Simulation summary

Compound & Space group & System & Method & Remark & Result & experiment \\
\hline
Co5Pd & Cm, No. 8 & NM calculation & DFT (PBEsol) & - & unit cell dimension a 9.151 angstrom; length of lattice vector b 2.499 angstrom; c-axis length 5.863 angstrom; mass per unit volume 10.30 g/cm3; average nearest-neighbor distance 2.389 angstrom & - \\
Li4SrSe2Br2 & P4/mmm, No. 123 & under uniaxial strain of +0.75% in the [110] direction & DFT (PBE) & - & unit cell dimension a 4.569 angstrom; c-axis length 11.29 angstrom; mass per unit volume 3.051 g/cm3; average nearest-neighbor distance 2.647 angstrom; minimum first-shell coordination distance d_min of Br 2.874 angstrom; maximum distance from Br to its first-shell neighbors 3.245 angstrom & - \\
MnFeCo2Ni4 & Pmm2, No. 25 & under uniaxial strain of -2% in the [100] direction & DFT (PBE) & - & unit cell dimension a 3.503 angstrom; length of lattice vector b 5.034 angstrom; c-axis length 5.061 angstrom; mass per unit volume 8.622 g/cm3; average nearest-neighbor distance 2.486 angstrom; minimum first-shell coordination distance d_min of Co 2.468 angstrom & - \\
CaAgGe & P-62m, No. 189 & biaxial ε_∥ = +1%, (0001) plane & r2SCAN meta-GGA & - & unit cell dimension a 7.149 angstrom; c-axis length 4.409 angstrom; mass per unit volume 5.630 g/cm3; average nearest-neighbor distance 2.871 angstrom; minimum first-shell coordination distance d_min of Ag 2.776 angstrom; maximum distance from Ag to its first-shell neighbors 3.449 angstrom & - \\
Pb5C3Ge2 & P3m1 & at 1.5 GPa & rev-vdW-DF2 & - & unit cell dimension a 3.686 angstrom; c-axis length 19.36 angstrom; mass per unit volume 8.874 g/cm3; average nearest-neighbor distance 2.470 angstrom; minimum first-shell coordination distance d_min of Pb 2.273 angstrom; maximum distance from Pb to its first-shell neighbors 2.995 angstrom & - \\
Li2VSe2 & P-4m2, No. 115 & - & DFT (PBEsol) & - & unit cell dimension a 4.161 angstrom; c-axis length 5.924 angstrom; mass per unit volume 3.606 g/cm3; average nearest-neighbor distance 2.525 angstrom; minimum first-shell coordination distance d_min of Se 2.505 angstrom; maximum distance from Se to its first-shell neighbors 2.605 angstrom & - \\
CrBr2 & C2/m, No. 12 & under 3 GPa pressure & rVV10 & not the ground state & unit cell dimension a 6.926 angstrom; length of lattice vector b 3.624 angstrom; c-axis length 5.848 angstrom; mass per unit volume 4.807 g/cm3; average nearest-neighbor distance 2.539 angstrom; minimum first-shell coordination distance d_min of Br 2.539 angstrom & CrBr2 (C2/m) at ambient pressure: density 4.37 g/cm³; CrBr2 (monoclinic ribbon-chain layered, distorted CdI2-type, C2/m): a = 7.129, b = 3.642, c = 6.258 Å (single crystal, 300 K, single-crystal XRD, on the paper's own axes) \\
FeNbAs2Cl2 & P-6m2, No. 187 & - & PBE+D3(BJ) & - & unit cell dimension a 3.088 angstrom; c-axis length 13.02 angstrom; mass per unit volume 5.709 g/cm3; average nearest-neighbor distance 2.465 angstrom; minimum first-shell coordination distance d_min of As 2.407 angstrom; maximum distance from As to its first-shell neighbors 2.407 angstrom & - \\
ZrPt3Se5Te3 & P3m1, No. 156 & biaxial ε_∥ = -1%, (0001) plane & PBE+D3(BJ) & - & unit cell dimension a 3.825 angstrom; c-axis length 21.36 angstrom; mass per unit volume 8.920 g/cm3; average nearest-neighbor distance 2.622 angstrom; minimum first-shell coordination distance d_min of Se 2.534 angstrom; maximum distance from Se to its first-shell neighbors 2.716 angstrom & - \\
FeZnTe2 & P-4m2, No. 115 & under uniaxial strain of +1.2% in the [110] direction & rev-vdW-DF2 & - & unit cell dimension a 4.054 angstrom; c-axis length 6.077 angstrom; mass per unit volume 6.261 g/cm3; average nearest-neighbor distance 2.661 angstrom; minimum first-shell coordination distance d_min of Fe 2.661 angstrom; maximum distance from Fe to its first-shell neighbors 2.891 angstrom & - \\
GdCuSn & P6_3mc, No. 186 & - & DFT (PBE) & - & unit cell dimension a 4.574 angstrom; c-axis length 7.395 angstrom; mass per unit volume 8.415 g/cm3; average nearest-neighbor distance 2.801 angstrom & a = 4.534 Å (single crystal, single-crystal X-ray diffraction) \\
Si3CGe2 & Cm, No. 8 & biaxial ε_∥ = +1%, (010) plane & DFT (PBEsol) & - & unit cell dimension a 16.02 angstrom; length of lattice vector b 3.591 angstrom; c-axis length 7.434 angstrom; mass per unit volume 3.865 g/cm3; average nearest-neighbor distance 2.119 angstrom; minimum first-shell coordination distance d_min of Ge 2.275 angstrom & - \\
Sn2SSe & R-3m, No. 166 & biaxial ε_∥ = -3%, (10-10) plane & DFT (PBE) & - & unit cell dimension a 4.272 angstrom; c-axis length 20.00 angstrom; mass per unit volume 5.666 g/cm3; average nearest-neighbor distance 2.913 angstrom; minimum first-shell coordination distance d_min of Se 2.982 angstrom; maximum distance from Se to its first-shell neighbors 3.003 angstrom & - \\
rutile VO2 & P4_2/mnm, No. 136 & - & DFT (PBE) & - & unit cell dimension a 4.589 angstrom; c-axis length 2.843 angstrom; mass per unit volume 4.600 g/cm3; average nearest-neighbor distance 1.925 angstrom & a = 4.549 Å (tetragonal), density 4.65 g/cm³ (C4 (rutile type)) \\
RhPd6Ni2Cu19 & P4mm, No. 99 & - & DFT (PBE) & - & unit cell dimension a 3.712 angstrom; c-axis length 25.96 angstrom & - \\
Cu3AsSe4 & I-42m, No. 121 & under uniaxial strain of +1.5% in the [001] direction & DFT (PBEsol) & - & unit cell dimension a 5.507 angstrom; c-axis length 11.14 angstrom; mass per unit volume 5.715 g/cm3; average nearest-neighbor distance 2.379 angstrom; minimum first-shell coordination distance d_min of Se 2.363 angstrom; maximum distance from Se to its first-shell neighbors 2.474 angstrom & unstrained Cu3AsSe4 (I-42m): density 5.61 g/cm³; unstrained Cu3AsSe4 (tetragonal, sphalerite-like, I-42m): a = 5.57, c = 10.957 Å \\
2H-AlP & - & biaxial ε_∥ = -1%, (0001) plane & DFT (PBEsol) & - & unit cell dimension a 3.820 angstrom; c-axis length 6.371 angstrom; mass per unit volume 2.390 g/cm3; average nearest-neighbor distance 2.351 angstrom; minimum first-shell coordination distance d_min of P 2.351 angstrom; maximum distance from P to its first-shell neighbors 2.372 angstrom & unstrained AlP (cubic, F-43m): density 2.4 g/cm³ (300 K) \\
K5AgS3 & P-62m, No. 189 & - & DFT (PBE) & - & unit cell dimension a 8.577 angstrom; c-axis length 4.736 angstrom; mass per unit volume 2.199 g/cm3; average nearest-neighbor distance 2.900 angstrom; minimum first-shell coordination distance d_min of S 2.526 angstrom; maximum distance from S to its first-shell neighbors 2.526 angstrom & - \\
CdZn4S4Te & R3m, No. 160 & - & DFT (PBE) & - & unit cell dimension a 3.983 angstrom; c-axis length 50.06 angstrom; mass per unit volume 4.561 g/cm3; average nearest-neighbor distance 2.419 angstrom & - \\
PbSiGe2 & Pmm2, No. 25 & - & DFT (PBEsol) & - & unit cell dimension a 4.150 angstrom; length of lattice vector b 4.189 angstrom; c-axis length 5.985 angstrom; mass per unit volume 6.073 g/cm3; average nearest-neighbor distance 2.517 angstrom; minimum first-shell coordination distance d_min of Si 2.463 angstrom & - \\
RbSnBr3 & Pm-3m, No. 221 & biaxial ε_∥ = -1%, (111) plane & DFT (PBE) & - & unit cell dimension a 5.867 angstrom; mass per unit volume 3.651 g/cm3; average nearest-neighbor distance 3.170 angstrom; minimum first-shell coordination distance d_min of Rb 4.116 angstrom; maximum distance from Rb to its first-shell neighbors 4.182 angstrom; strain perpendicular to the (111) plane 1.365 % & - \\
CSi9 & Cm, No. 8 & under uniaxial strain of -2.4% in the [001] direction & r2SCAN meta-GGA & - & unit cell dimension a 12.21 angstrom; length of lattice vector b 3.702 angstrom; c-axis length 8.852 angstrom; mass per unit volume 2.509 g/cm3; average nearest-neighbor distance 2.166 angstrom; minimum first-shell coordination distance d_min of Si 1.903 angstrom & - \\
β-Li3VO4 & - & biaxial ε_∥ = -0.75%, (001) plane & DFT (PBEsol) & - & unit cell dimension a 6.247 angstrom; length of lattice vector b 5.383 angstrom; c-axis length 4.956 angstrom; mass per unit volume 2.705 g/cm3; average nearest-neighbor distance 1.802 angstrom; minimum first-shell coordination distance d_min of V 1.714 angstrom & Li3VO4 (Pmn21): a = 6.336, b = 5.456, c = 4.96 Å (powder X-ray diffraction, on the paper's own axes) \\
TiSTe & - & sheet & DFT (PBEsol) & - & unit cell dimension a 3.520 angstrom; average nearest-neighbor distance 2.510 angstrom; distance between the outermost atomic planes 3.124 angstrom; minimum first-shell coordination distance d_min of Te 2.778 angstrom; maximum distance from Te to its first-shell neighbors 2.778 angstrom & - \\